DFT results

tetragonal CrMnO6Sn (#102)
functional: PBE+U
volume: 11 Å³ per atom

orthorhombic As3B2Ga (#44), +1% (001) biaxial strain
functional: DFT-PBE
volume: 17 Å³ per atom

CsCl-type AuCs, at 4 GPa
functional: PET-OMAD-S+D3(BJ) (machine-learned potential)
volume: 28 Å³ per atom
experimental value: AuCs (Pm-3m) at ambient pressure: volume 38.71 Å³/atom (diffraction)

In2GaAlP4 (R3m)
functional: DFT (r2SCAN)
volume: 23 Å³ per atom

NaCl-type CaSe, under uniaxial strain of +1.2% in the [111] direction
functional: PET-MAD-S 1.6 (machine-learned potential)
volume: 26 Å³ per atom

tetragonal GeSc2Se2Te2 (#119)
functional: PET-OMat-S (machine-learned potential)
volume: 27 Å³ per atom

trigonal Al10NbTa (#149), +0.75% (0001) biaxial strain
functional: DFT-PBE
volume: 17 Å³ per atom

HfMo4CN4 (Imm2)
functional: DFT-PBEsol
volume: 10 Å³ per atom

zinc-blende SZn, -2.4% (001) biaxial strain
functional: DFT (LDA)
volume: 18 Å³ per atom
experimental value: unstrained SZn (F-43m): volume 19.78 Å³/atom (diffraction)

orthorhombic Au3Sb (#25)
functional: AM05
volume: 19 Å³ per atom

monoclinic O4SiSn (#3), +2.4% (100) biaxial strain
functional: LAK
volume: 15 Å³ per atom

rhombohedral ClNZr (#166), at 4.5 GPa
functional: PBE+D3(BJ)
volume: 16 Å³ per atom
experimental value: ClNZr (R-3m) at ambient pressure: volume 17.29 Å³/atom (diffraction)

Hf3W2N5 (R-3m)
functional: MACE-MPA-0 (machine-learned potential)
volume: 11 Å³ per atom

rhombohedral Ge3Si12Sn (#160), +0.75% (0001) biaxial strain
functional: DFT (r2SCAN)
volume: 22 Å³ per atom

monoclinic BrCdS2Sb (#12)
functional: DFT-PBE
volume: 26 Å³ per atom
experimental value: volume 24.56 Å³/atom (293 K, diffraction)

hexagonal Al3Cu3Ir2 (#187)
functional: SevenNet-l3i5 (machine-learned potential)
volume: 15 Å³ per atom

hexagonal Mo3N4W (#186), at 2.5 GPa
functional: PET-OMAD-S (machine-learned potential)
volume: 10 Å³ per atom

rhombohedral GaIn3O6 (#146), +1% (0001) biaxial strain
functional: PET-OMat-S+D3(BJ) (machine-learned potential)
volume: 12 Å³ per atom

rhombohedral Ba2C (#166)
functional: DFT (LDA)
volume: 32 Å³ per atom

cubic perovskite NaO3Ta, +3% (001) biaxial strain
functional: DFT (r2SCAN)
volume: 13 Å³ per atom
experimental value: unstrained NaO3Ta (Pm-3m): volume 12.15 Å³/atom (diffraction)

Pt2Si (P63/mmc), at 16 GPa
functional: PET-OMat-S (machine-learned potential)
volume: 14 Å³ per atom
experimental value: Pt2Si (I4/mmm) at ambient pressure: volume 15.49 Å³/atom (diffraction)

rhombohedral B6P (#166), at 4.5 GPa
functional: DFT-PBE
volume: 9 Å³ per atom

monoclinic GaIMnSe2 (#10)
functional: MACE-MPA-0 (machine-learned potential)
remark: not the ground state
volume: 28 Å³ per atom

rhombohedral Al4Ni3Pt (#146)
functional: PET-OMat-S (machine-learned potential)
volume: 13 Å³ per atom